Calculated properties

At the PET-OMat-S (machine-learned potential) level, UCoGa5 in P4/mmm shows a volume of 17 Å3/atom. Experimentally, it has a volume of 17.24 Å³/atom (diffraction). According to DFT (PBEsol), Zr₃TiSb₄ in No. 156 has a volume of 23 Å3/atom. At the DFT (PBEsol) level, Pd₃Zn in No. 65 shows a volume of 14 Å3/atom. At the PET-OMat-S (machine-learned potential) level, Ru12Al2Ga in I4/m shows a volume of 14 Å3/atom.